Simulation summary

| Formula | Symmetry | System | experiment | Theory | Result |
|---|---|---|---|---|---|
| (010)-oriented monoclinic RuAsSe surface | P2₁/c | 9.1 Å thick layer | - | HISS | theoretical direct band gap 0.908 eV |
| (110)-oriented orthorhombic KRbS surface | Pnma | 10.6 Å thick layer | - | LDA | theoretical direct band gap 1.754 eV |
| ZrSn2PtSe8 | C2 | sheet, 1 layer | - | HSE06 | theoretical direct band gap 1.449 eV; direction-averaged hole mass mh (harmonic mean) 0.343 m_0 |
| (10-10)-oriented beta-sodium azide surface | - | 7.4 Å thick layer | - | HSE12s | theoretical direct band gap 2.449 eV |
| (010)-oriented orthorhombic Al₂In₃P₄As surface | Imm2 | 6.1 Å thick layer | - | r2SCAN | theoretical direct band gap 0.969 eV |
| monoclinic PtSnS₃Se | Cm | - | - | HSE06+D3(BJ) | theoretical direct band gap 2.070 eV; direction-averaged hole mass mh (harmonic mean) 0.749 m_0 |
| orthorhombic Bi₂Te₃ (bismuth(III) telluride) | Pnma | freestanding sheet, 1-layer | bulk Bi2Te3 (R-3m): smallest direct gap 0.18 eV | TM | theoretical direct band gap 1.300 eV |
| (010)-oriented orthorhombic Nb₃AsP₂ surface | Fdd2 | 14.3 Å thick layer | - | HSE06 | theoretical direct band gap 0.262 eV |
| rhombohedral Th₂S₂SeH₂ | R-3m | - | - | HSE06+D3(BJ) | theoretical direct band gap 3.585 eV |
| monoclinic Sn₂CdPbS₄ | Pm | freestanding sheet, 2 layers thick | - | HISS | theoretical direct band gap 0.341 eV |
| (100)-oriented monoclinic BiAgBaS₃ surface | P2₁/m | 8.2 Å thick layer | - | PBEsol | theoretical direct band gap 0.304 eV |
| trigonal AlInPSb | P3m1 | - | - | LAK | theoretical direct band gap 0.772 eV |
| (010)-oriented monoclinic LuH₂O₂Cl surface | P2₁/m | 5.2 Å thick layer | - | optB88-vdW | theoretical direct band gap 4.272 eV |
| (110)-oriented tetragonal InFrO₂ surface | I-42d | 11.2 Å thick layer | - | HISS | theoretical direct band gap 3.490 eV |
| Ag2PdO2 | C2/m | - | - | mBEEF | theoretical direct band gap 1.120 eV |
| orthorhombic ScTaO₄ (scandium tantalate) | Pmn2₁ | (100) face, 3.9 Å thick layer | - | HISS+SOC | theoretical direct band gap 7.158 eV |
| (010)-oriented orthorhombic LiCNS surface | Pnma | 9.1 Å thick layer | - | N12-SX | theoretical direct band gap 5.202 eV |
| tetragonal ZnMgS₂ | I-42d | - | - | HISS | theoretical direct band gap 4.489 eV |
| monoclinic InSbS | C2/m | freestanding sheet, 1-layer | - | r²SCAN+D3(BJ) | theoretical direct band gap 2.178 eV |
| (11-20)-oriented 3R-CuScO₂ surface | - | 4.8 Å thick layer | bulk CuScO2 (3-layer polytype, R-3m): optical gap 3.88 eV (powder, UV-vis absorption spectra) | HSE06 | theoretical direct band gap 3.397 eV |
| (100)-oriented tetragonal NbCs₂SeCl₅ surface | I4mm | 10.9 Å thick layer | - | HSE12 | theoretical direct band gap 3.088 eV |
| (11-20)-oriented rocksaline MoMgN₂ surface | - | 4.3 Å thick layer | - | HSE06 | theoretical direct band gap 0.515 eV |
| rhombohedral Cd₃MgS₂Se₂ | R3m | - | - | AM05 | theoretical direct band gap 1.030 eV |
| Si2Te2I | P-1 | sheet, 1 layer | - | HSE12 | theoretical direct band gap 2.895 eV |